Computed values

| crystal | symmetry | case | experiment | method | result |
|---|---|---|---|---|---|
| La₃Ga₅O₁₂ (lanthanum gallium garnet) | Ia3̄d, cubic | - | - | DFT-r2SCAN | net magnetic moment μ 0.00 Bohr magnetons per atom |
| CuHg2GaS4 | I-4 | - | - | DFT-r2SCAN | E_form -0.46 eV per atom |
| Hf₂O | Pnnm, orthorhombic | (1 1 1) slab | - | DFT-r2SCAN | WF 3.77 eV |
| Zr₆Zn₂₃Si | Fm3̄m, cubic | - | - | DFT-r2SCAN | E_form -0.34 eV per atom |
| GdBiTe₃ | R3m, rhombohedral | - | - | HSE06+D3 | calculated E_g 1.18 eV |
| Rh₁₈Zn₁₁B₈ | P4/mbm, tetragonal | - | - | DFT-r2SCAN | incompressibility 216 GPa |
| BaYAgSe3 | Cmcm | - | - | r2SCAN+rVV10 | formation energy E_f of the most favorable swap defect between two different elements 2.02 eV |
| AgCuHgSnTe₄ | I4̄, tetragonal | O at an interstitial site | - | the study of a defect (r2SCAN, against HSE06's band edges) | mid-gap defect formation energy in the most favourable chemical-potential limit 1.72 eV; formation energy of the interstitial with the Fermi level at midgap, referenced to the pure element -0.74 eV |
| Li₄As₂O₇ (lithium pyroarsenate) | P1̄, triclinic | - | - | derived from HSE06, and from the study of self-trapping (r2SCAN, with the carrier's self-interaction removed), with any spin-orbit correction | calculated E_g (incl. any SOC shift) − STH level depth 3.30 eV |
| pyrochlore-type lanthanum zirconate | - | - | formation enthalpy -4102 kJ/mol, or -3.865 eV/atom (powder, 298 K, high-temperature oxide melt drop solution calorimetry) | r2SCAN+rVV10 | E_form -3.85 eV per atom |
| InAsTe | Pnma, orthorhombic | - | - | DFT-HSE06 | calculated smallest direct band-gap energy E_g,dir 0.72 eV; bandgap calculated with spin–orbit coupling (SOC) 0.65 eV |
| Zr₂Fe₃Ni₄ | C2/m, monoclinic | (1 1 1̄) slab | - | DFT-r2SCAN | surface energy σ 2.30 J/m² |
| Sr₃Ge₂O₇ | P1̄, triclinic | - | - | r2SCAN+rVV10 | calculated E_g 3.77 eV |
| Rb2TeCl4 | P4/mmm | - | - | DFT-HSE06 | calculated smallest direct band-gap energy E_g,dir 2.34 eV |
| MnNi₄ | Cmmm, orthorhombic | face: (1 5 1) | - | r2SCAN+rVV10 | weighted surface energy of the Wulff shape 2.67 J/m²; equilibrium morphology flatness 1.005; Wulff shape elongation 1.01; degree of sphericity of the equilibrium crystal habit 0.95; 5 nm particle formation energy 0.068 eV per atom |
| InGa₂AlO₆ | C2/c, monoclinic | - | - | DFT-r2SCAN | V/N 11.0 Å³/atom |
| Cu₂GeTe₂Se | Imm2, orthorhombic | - | - | r2SCAN+rVV10 | net magnetic moment μ 0.00 Bohr magnetons per atom |
| Ba₂Ir₃O₁₀ | C2/m, monoclinic | - | - | DFT-r2SCAN | net magnetic moment μ 0.00 Bohr magnetons per atom |
| CrBe7Sn8Sb16 | I-4 | - | - | HSEsol | E_form -0.01 eV per atom |
| Ti₄CrBi₂ | I4/mcm, tetragonal | - | - | DFT-r2SCAN | maximum local moment m_max 1.10 Bohr magnetons; spontaneous magnetization 0.02 T; abs(P(E_F)) 30 %; magnetic energy difference ΔE = E_other − E_FM (lowest-energy other order) 5 meV per magnetic atom |
| vulcanite (copper monotelluride) | Pmmn, orthorhombic | (0 0 1) slab | - | DFT (LDA) | WF 4.59 eV |
| Hf₆In₂N | P3̄m1, trigonal | - | - | DFT-r2SCAN | Wulff shape elongation 1.18; equilibrium morphology flatness 1; Wulff area ratio A_{hkl}/A_total for the dominant form 36 %; weighted surface energy of the Wulff shape 1.719 J/m²; 5 nm particle formation energy -0.313 eV per atom; degree of sphericity of the equilibrium crystal habit 0.94 |
| Pb₃SnTe₄ | P4/mmm, tetragonal | (1 1 0) slab, atoms: as cut | - | HSE06, as a correction to r2SCAN+rVV10 | HSE06-calculated ionization energy (IE) 4.11 eV; HSE06 electron affinity 3.61 eV |
| Sc₅Pb₃ | P6₃/mcm, hexagonal | - | - | r2SCAN+rVV10 | G 51 GPa; E 124 GPa |